Simulation summary

[GGA-PBEsol] SrPbZr2O6 in Pmm2, orthorhombic (remark: doubtful): harmonic average of the effective mass of holes over crystal directions = 1.869 m₀
[r²SCAN] WGeSi in Cmcm, orthorhombic: volume = 14.2 Å^3/atom
[GGA-PBEsol] TaVN2 in P-6m2 (remark: doubtful): density of states N(E) averaged over approximately E_F ± 0.2 eV = 0.092 states/eV per atom
[r²SCAN] bcc iron: elastic constant C12 = 153.1 GPa, elastic constant C44 = 103.0 GPa, highest spin moment of any atom = 2.787 μ_B [experiment: C12 = 140 GPa (α, 298 K), C44 = 117 GPa (298 K, ambient conditions), ordered moment = 2.2 μB (for Fe, by neutron scattering)]
[GGA-PBEsol] CdHgTe2 in P4/mmm, tetragonal: volumetric mass density = 8.759 g/cc, mean nearest-neighbour (NN) spacing = 2.989 angstrom, unit-cell parameter a = 4.245 angstrom, lattice parameter c = 5.978 angstrom, average Hg-site bond length (6 nearest neighbors) = 2.997 angstrom
[DFT-LDA] trigonal Te in P3121, +2.25% shear strain between [1-100] and [11-20]: strain energy = 1.105 meV per atom, shear stress σ_s = 0.500 GPa
[GGA-PBE] K3TaNb2O9 in P4mm, tetragonal: conduction-band effective mass = 0.43 m₀
[WC] SiO2 in Fd-3m, at 1.5 GPa (remark: doubtful): harmonic average of the effective mass of holes over crystal directions = 1.543 m₀
[RPBE] Cu3Mg2CdAs4 in P-42m, tetragonal: volume = 22.1 Å^3/atom
[GGA-PBEsol] Co3PtSi4 in R3, +1% uniaxial strain along [0001]: density of states N(E) averaged over approximately E_F ± 0.2 eV = 0.442 states/eV per atom
[DFT-LDA] sphalerite-type cadmium telluride: ν (Hill average) = 0.349, v_L (polycrystal) = 3.338 km/s, isotropic aggregate V_S = 1.608 km/s, θ_D from elastic constants = 168.5 K [experiment: Poisson's ratio = 0.41 (zincblende), longitudinal speed of sound = 3.4 km/s (zincblende, 300 K), transverse speed of sound = 1.7 km/s (zincblende, 300 K), Debye temperature = 160 K (zincblende, calorimetric, low-temperature limit)]
[GFN1-xTB (tight binding)] Nb2S3Se in P3m1, trigonal, under biaxial strain of +2% in the (0001) plane: volume = 17.1 Å^3/atom
[GGA-PBEsol] wurtzite gallium nitride in P63mc, hexagonal: volume = 11.4 Å^3/atom [experiment: volume = 11.52 Å³/atom (diffraction)]
[r²SCAN] SnZn5S6 in P3m1, trigonal (remark: doubtful: it includes the strain energy of another functional's geometry): E_form = -0.84 eV per atom
[DFT-LDA] rhombohedral potassium hexafluoroarsenate: volume = 12.3 Å^3/atom [experiment: volume = 14.17 Å³/atom (291 K, diffraction)]
[PET-OMat-S (machine-learned potential)] In3NPAs in P3m1, trigonal, [0001] axis strained uniaxially by -1.5%: strain energy = 1.636 meV per atom, stress along the uniaxial loading direction (positive for tension) = -1.530 GPa
[GGA-PBE] rock-salt AgF in Fm-3m: volume = 15.8 Å^3/atom [experiment: volume = 14.89 Å³/atom (diffraction)]
[TPSS] TiN (titanium nitride) in Fm-3m, cubic, at the lattice parameters of ZrN: density of states N(E) averaged over approximately E_F ± 0.2 eV = 0.565 states/eV per atom, average v_F = 5.676 10⁵ m/s
[PET-OMat-S (machine-learned potential)] Ni3Sn2Bi2 in C2/m: lowest zone-center optical phonon frequency (negative if imaginary) = 69.55 1/cm
[GGA-PBE] Y2InN3 in Immm: conduction-band effective mass = 0.38 m₀
[BLYP] RhCo4Ni in P3m1, trigonal, [1-100] axis strained uniaxially by +1.5%: total magnetic moment per atom = 1.29 Bohr magnetons per atom
[GGA-PBE] Pb2ZrTiO6 (PZT 50/50) in P4mm, tetragonal: harmonic average of the effective mass of holes over crystal directions = 0.572 m₀
[GGA-PBEsol] HfTiSe4 in Cmmm, +1.5% uniaxial strain along [100]: volume = 23.9 Å^3/atom
[AM05] Pd3Cu in Pmmm, orthorhombic: density of states N(E) averaged over approximately E_F ± 0.2 eV = 1.387 states/eV per atom, average v_F = 2.391 10⁵ m/s